First-principles data

tetragonal Cs4Zn3CdAs4 (I-42m) by M06-2X -> calculated band gap 3.0 eV
ZrCuAl2 (P4/mmm), neutral Zr-on-Cu antisite, 32-atom cell by DFT-r2SCAN -> density of states within about 0.4 eV of the Fermi level 0.359 states/eV per atom
hexagonal GeSe (germanium monoselenide) (P6_3/mmc) by HSE12s -> calculated band gap 0.0 eV; vs expt.: GeSe (orthorhombic, Pnma): band gap = 1.14 eV (single crystal)
orthorhombic AuCu4 (Immm) by DFT-r2SCAN -> volume 13 Å³/atom
tetragonal Nb3MoAl4 (I4mm) by SevenNet-l3i5 (machine-learned potential) -> volume 17 Å³/atom
monoclinic Sc4AsSb2Bi (P2/m) by DFT (LDA) -> density of states within about 0.4 eV of the Fermi level 0.222 states/eV per atom
tetragonal LaNbPO (P4/nmm), N dopant on an O site (N_O), 1-in-8 replacement by WC (remark: doubtful: it includes the strain energy of another functional's geometry) -> substitution energy 4.3 eV
SrSeO4 (P21/c), (001) surface, 3.5 Å film by DFT-HSE06 -> calculated band gap 6.0 eV
hexagonal Ca2Mg6Y(11-20) slab (P6/mmm), 13.6-Å-thick slab by HSEsol -> work function 3.6 eV
Fe3Ir (Pmmn) by PET-OMat-S (machine-learned potential) -> volume 12 Å³/atom
orthorhombic HfTi3Ga2 (Pmc2_1), neutral Ti self-interstitial (Ti_i), supercell of 24 atoms by DFT-r2SCAN -> largest shift of a host atom 1.050 Å
cubic TaNbVW(110) slab (F-43m), 4.5-Å-thick slab by HISS+SOC -> work function 4.6 eV
triclinic LaSeO3F (P-1) by DFT-HSE06 -> calculated band gap 5.8 eV
orthorhombic FePtPd2Ni12 (Pmm2), neutral Ni monovacancy (V_Ni) (site 5 of 8), supercell of 32 atoms by DFT-PBEsol (remark: doubtful) -> net spin moment of the cell 22.97 μB
tetragonal RhCo2Ni2Al5(110) slab (P4/mmm), 8.1-Å-thick slab by DFT-r2SCAN -> density of states within about 0.2 eV of the Fermi level 0.383 states/eV per atom, spin polarisation near the Fermi level 19.99 %, largest spin moment on one atom 1.120 μB
monoclinic SrAl4O7 (strontium dialuminate) (C2/c) by SOGGA -> calculated widest gap near the Fermi level 3.740 eV, calculated gap between filled and empty levels 3.740 eV; vs expt.: SrAl4O7 (C2/c): optical gap = 5.11 eV (powder, doped with 15% Dy3+, combustion synthesis, UV absorption)
trigonal Au2Cu3InSn6 (P-3m1), neutral Cu monovacancy (V_Cu) (next to 2 Au and 6 Sn), supercell of 36 atoms by DFT-PBEsol -> density of states within about 0.4 eV of the Fermi level 0.394 states/eV per atom
Ti2MoAl, (110) slab, roughly 14 Å in thickness, outermost Ti sites occupied by Nb by DFT-HSE06 -> calculated band gap 0.0 eV
monoclinic Cr3Mn3O8 (C2/m) by TM (remark: not the ground state) -> largest spin moment on one atom 4.378 μB
tetragonal CoCuIn2 (P4/mmm), neutral In-on-Cu antisite defect (In_Cu), supercell size: 32 atoms, reference: pure elements by DFT-PBEsol -> defect formation energy 1.3 eV
RhAgTe4 (P2/m), (100) surface, 20.5 Å film by r2SCAN+SOC -> work function 5.1 eV
TiWCr2N2 (P4mm) by PBEsol+DMFT -> calculated band gap 0.0 eV
Sr6ZnIn (C2/m) by DFT-HSE06 -> density of states within about 0.4 eV of the Fermi level 0.725 states/eV per atom
trigonal TiVMo2N4(11-20) slab (P3m1), 7.0-Å-thick slab by EV93 -> work function 3.2 eV
hexagonal Ba5Al5Sn (P-6m2), Bi dopant on a Sn site (Bi_Sn), 1-in-4 replacement by DFT-HSE06 -> density of states within about 0.4 eV of the Fermi level 0.268 states/eV per atom
orthorhombic BaSrSi(100) slab (Pnma), 8.4-Å-thick slab by r2SCAN+SOC -> calculated band gap 0.3 eV
InP (indium(III) phosphide), (110) slab, roughly 10 Å in thickness, outermost P sites occupied by N by DFT (LDA) -> ionization energy 5.1 eV
hexagonal Sc2ZnAl3 (P6_3/mmc) by MACE-MPA-0 (machine-learned potential) -> bulk modulus 92 GPa
trigonal MoSi7C8 (P3m1), B dopant on a C site (B_C) (site 2 of 8), dopant: B, 12.5% by GFN1-xTB (tight binding) -> density of states within about 0.4 eV of the Fermi level 0.191 states/eV per atom
Pd2AsTe (P21/c), (001) surface, 8.6 Å film by DFT-PBEsol -> surface energy 0.9 J/m2
tetragonal Sr2CoO2Cl2 (I4/mmm), neutral Cl monovacancy (V_Cl), supercell size: 35 atoms, reference: pure elements by DFT-HSE06 (remark: doubtful: it includes the strain energy of another functional's geometry) -> defect formation energy 4.8 eV
tetragonal Sc2HfZr3Zn6 (I4mm) by DFT-r2SCAN -> density 7.092 g/cm³, mean distance to the nearest neighbour 2.855 Å, lattice constant a 4.668 Å, lattice constant c 20.08 Å, mean distance from Zr to its 8 nearest neighbours 2.883 Å, mean distance from Hf to its 8 nearest neighbours 2.868 Å